Computed values

tetragonal ordered ZnSe0.5Te0.5 (P-4m2), +1% uniaxial deformation along [001] by r2SCAN+D3(BJ) → average volume per atom 25 Å³/atom
tetragonal Al3P2As (I-4m2), (001)-plane biaxial strain: +3% by r2SCAN+D4 → average volume per atom 22 Å³/atom
tetragonal copper gallium selenide (CuGaSe2) (I-42m) by PET-MAD-S 1.6 (machine-learned potential) → average volume per atom 24 Å³/atom [expt.: CuGaSe2 (I-42d): volume 21.76 Å³/atom (293 K, diffraction)]
cubic Nb2VW intermetallic (Fm-3m) by r2SCAN+D3(BJ) → average volume per atom 16 Å³/atom
VRh2Ga (Fm-3m) by rSCAN → average volume per atom 14 Å³/atom
MgO (Fm-3m), +1.2% biaxial strain in the (110) plane by rigid-ion Morse (force field) → average volume per atom 10 Å³/atom [expt.: unstrained MgO (Fm-3m): volume 9.34 Å³/atom (296 K, diffraction)]
orthorhombic Zr3Co intermetallic (Cmcm) by HSE03 → average volume per atom 20 Å³/atom [expt.: volume 19.83 Å³/atom (diffraction)]
rhombohedral In2CdSiO6 (R-3) by DFT-LDA → average volume per atom 11 Å³/atom
tetragonal HfAu4 intermetallic (I4/m), +1% uniaxial deformation along [001] by HSE06 hybrid DFT → average volume per atom 18 Å³/atom
Ca2Rh3Co (R-3m) by r2SCAN+rVV10 → average volume per atom 17 Å³/atom
La3Y2LuSe3S3 (Cm) by BEEF-vdW → average volume per atom 25 Å³/atom
LaCuPdIn (R3m) by DFT (PBEsol) → average volume per atom 21 Å³/atom
tetragonal barium gold gallium germanide (BaAu2GaGe) (I-4m2), (110)-plane biaxial strain: -2.25% by PBEsol+D3(BJ) → average volume per atom 22 Å³/atom
ScY2N3 (Immm) by DFT (PBEsol) → average volume per atom 13 Å³/atom
cubic sodium lithium antimonide (Na2LiSb) (F-43m) by r2SCAN+D3(BJ) → average volume per atom 22 Å³/atom
NiAs-type NbS (P63/mmc) by AM05+SOC → average volume per atom 15 Å³/atom [expt.: volume 15.42 Å³/atom (diffraction)]
wolframite-type ScNbO4 (P2/c), +1% uniaxial strain along [001] by HISS → average volume per atom 11 Å³/atom
cubic TaAgCu4 intermetallic (F-43m) by r2SCAN-L → average volume per atom 13 Å³/atom
tetragonal tantalum fluoride (TaF4) (I4/mmm), (001)-plane biaxial strain: -3% by HSE06+D3(BJ) → average volume per atom 13 Å³/atom
YIn4GaN6 (C2/m) by HSE06 hybrid DFT → average volume per atom 12 Å³/atom
trigonal hafnium molybdenum gallium carbide (HfMo3Ga2C2) (P3m1) by DFT-LDA → average volume per atom 13 Å³/atom
hexagonal NbIrZn intermetallic (P-62m) by DFT (PBEsol) → average volume per atom 15 Å³/atom
monoclinic YCo intermetallic (P21/m) by DFT (PBEsol) → average volume per atom 19 Å³/atom
Mn (R-3m), at 15 GPa by rev-vdW-DF2 → average volume per atom 10 Å³/atom [expt.: Mn (I-43m) at ambient pressure: volume 12.21 Å³/atom (298 K, diffraction)]